Within revPBE+D3, Cs2Hg3S4 in Ibam is found to have a length of lattice vector a of 6.332 angstrom, a lattice parameter b of 11.594 angstrom and a c lattice constant of 14.490 angstrom. Measurements on it find a = 6.278, b = 11.601, c = 14.431 Å (293 K, diffraction, on the paper's own axes). Within DFT-PBE, CsLu7S11 in Cmce, No. 64 is found to have a length of lattice vector a of 15.396 angstrom, a lattice parameter b of 13.441 angstrom and a c lattice constant of 18.917 angstrom. Experiment gives it a = 15.228, b = 13.357, c = 18.777 Å (293 K, diffraction, on the paper's own axes). lillianite (Pb3Bi2S6) was studied in rev-vdW-DF2, where its length of lattice vector a equals 4.102 angstrom, its lattice parameter b equals 13.488 angstrom and its c lattice constant equals 20.735 angstrom. Experiment gives it a = 4.09, b = 13.58, c = 20.51 Å (diffraction, on the paper's own axes). δ-TiH2 was studied in AM05, where its length of lattice vector a equals 4.374 angstrom. When it is measured, a = 4.475 Å (cubic, 300 K). TiBe12 in I4/mmm was studied in PBE+D3, where its length of lattice vector a equals 7.182 angstrom and its c lattice constant equals 4.070 angstrom. When it is measured, a = 7.376, c = 4.2 Å (powder, 303 K, X-ray diffraction). Within B3LYP, CeOs4P12 in Im-3, No. 204 is found to have a length of lattice vector a of 8.175 angstrom. In experiments on CeOs4P12 (Im-3), a = 8.063 Å (X-ray diffraction). Fe3Al in Fm-3m was studied in DFT-r2SCAN, where its length of lattice vector a equals 5.780 angstrom. In the lab, it shows a = 5.812 Å (cubic). CeRu2Si2 in I4/mmm, No. 139 was studied in BLYP, where its length of lattice vector a equals 4.275 angstrom and its c lattice constant equals 9.942 angstrom. In experiments on it, a = 4.185, c = 9.794 Å (diffraction). γ-tungsten oxide (W18O49) was studied in vdW-DF2, where its length of lattice vector a equals 14.357 angstrom, its lattice parameter b equals 3.863 angstrom, its c lattice constant equals 18.120 angstrom and its angle between the a and c axes equals 110.61 deg. Experimentally, it has a = 18.329, b = 3.784, c = 14.037 Å (polycrystal, powder X-ray diffraction, on the paper's own axes). CsDyCdSe3 in Cmcm was studied in RPBE, where its length of lattice vector a equals 4.370 angstrom, its lattice parameter b equals 16.929 angstrom and its c lattice constant equals 11.391 angstrom. Experiment gives it a = 4.242, b = 15.827, c = 11.083 Å (153 K, diffraction, on the paper's own axes). Within r²SCAN+rVV10, orthorhombic RhGe is found to have a length of lattice vector a of 5.652 angstrom, a lattice parameter b of 3.288 angstrom and a c lattice constant of 6.425 angstrom. In experiments on it, a = 5.704, b = 3.215, c = 6.504 Å (orthorhombic MnP-type, Pnma setting, single crystal X-ray diffraction, on the paper's own axes). NbCo3 in P63mc, No. 186 was studied in HSEsol, where its length of lattice vector a equals 4.805 angstrom and its c lattice constant equals 15.240 angstrom. half-Heusler HfPtSn was studied in PBE0, where its length of lattice vector a equals 6.338 angstrom. When it is measured, a = 6.31 Å (diffraction). Within DFT-r2SCAN, hexagonal CuS is found to have a length of lattice vector a of 3.770 angstrom and a c lattice constant of 16.352 angstrom. When it is measured, a = 3.8 Å. Cs2SnP2Se6 in P21/c, No. 14 was studied in vdW-DF3-opt2, where its length of lattice vector a equals 10.117 angstrom, its lattice parameter b equals 12.978 angstrom, its c lattice constant equals 10.847 angstrom and its angle between the a and c axes equals 93.99 deg. KH in Fm-3m, No. 225 was studied in rev-vdW-DF2, where its length of lattice vector a equals 5.628 angstrom. Experimentally, KH (Fm-3m) has a = 5.7 Å (B1). tetragonal SrWO4 was studied in optB88-vdW, where its length of lattice vector a equals 5.441 angstrom and its c lattice constant equals 11.985 angstrom. As measured, it has a = 5.408 Å (X-ray powder diffraction). rhombohedral Bi in R-3m, No. 166 was studied in LAK, where its length of lattice vector a equals 4.620 angstrom and its c lattice constant equals 13.785 angstrom. As measured, it has a = 4.546, c = 11.862 Å (hexagonal axes, 298 K, asymmetric X-ray film method). Within r²SCANh, Co2MnSn in Fm-3m, No. 225 is found to have a length of lattice vector a of 6.088 angstrom. When it is measured, a = 5.991 Å (D0_3). Within HSE06+D3, pyrophanite (MnTiO3) in R-3 (remark: D3 may have made this false) is found to have a length of lattice vector a of 5.092 angstrom and a c lattice constant of 14.149 angstrom. Measurements on it find a = 5.14, c = 14.36 Å (E2_2 (ilmenite type)). Within AM05, SmBiW2O9 in Pnma, No. 62 is found to have a length of lattice vector a of 32.628 angstrom, a lattice parameter b of 5.680 angstrom and a c lattice constant of 3.969 angstrom. Experiment gives it a = 32.38, b = 5.664, c = 3.996 Å (293 K, diffraction, on the paper's own axes). Within BEEF-vdW, Zr2Ga in I4/mcm is found to have a length of lattice vector a of 6.730 angstrom and a c lattice constant of 5.452 angstrom. In experiments on it, a = 6.712, c = 5.443 Å (CuAl2 type). Within revTPSS, tetragonal CsAuCl3 perovskite is found to have a length of lattice vector a of 7.492 angstrom and a c lattice constant of 11.082 angstrom. Experiment gives it a = 7.495, c = 10.88 Å (tetragonal distorted perovskite, powder X-ray diffraction). Within PBE+D3, body-centered cubic Ag3PO4 is found to have a length of lattice vector a of 6.034 angstrom. As measured, it has a = 6.004 Å (diffraction structure determination).